Calculated properties

r²SCAN+D4 predicts that a neutral Te monovacancy (site 2 of 2) in MgGa$_{2}$Se$_{2}$Te$_{2}$ in P1 (35-atom simulation cell) has a calculated widest band gap in the vicinity of the Fermi level of 1.703 eV and a calculated HOMO-LUMO energy gap ΔE$_{HL}$ of 1.703 eV.
DFT-HSE06 predicts that YScCu in I4mm has a N(E) within ~0.2 eV of E$_{F}$ of 0.707 states/eV per atom and an avg. Fermi velocity v$_{F}$ of 3.035 10⁵ m/s.
DFT-r2SCAN predicts that Sc$_{3}$InBi$_{2}$O$_{4}$ in Amm2 has an average distance from In to its 4 nearest neighbors of 2.271 Å.
optB88-vdW gives an Au-on-Ag substitution in BaMg$_{2}$AgZn in I4mm (1 in every 9 substituted) a N(E) within ~0.4 eV of E$_{F}$ of 0.668 states/eV per atom.
DFT-PBEsol predicts that ZnHgSe2 in Cm has a shear sound speed (polycrystalline) of 1.664 km/s and a Θ$_{D}$ (elastic) of 189.4 K.
DFT-r2SCAN gives a neutral O monovacancy (next to 2 Ta) in Ba$_{2}$ScTaO$_{6}$ in P4/mmm (40-atom simulation cell) a mean outward displacement of first-shell atoms from the defect site of 0.000 Å and a largest atomic shift in the host crystal of 0.033 Å.
optPBE-vdW predicts that the (010) facet of Zr$_{5}$NbC$_{6}$ in C2/m (t$_{film}$ = 4.9 Å) (remark: doubtful: it includes the strain energy of another functional's geometry) has a surface energy γ of 3.36 J m⁻².
DD-r²SCANH gives beta-MgMoO4 in C2/m a calculated widest band gap in the vicinity of the Fermi level of 6.797 eV and a calculated HOMO-LUMO energy gap ΔE$_{HL}$ of 6.797 eV. Experiment gives it an optical gap of 4.97 eV (the energy at which the edge's Urbach tails converge, from 100 to 500 K, by optical absorption, on a single crystal).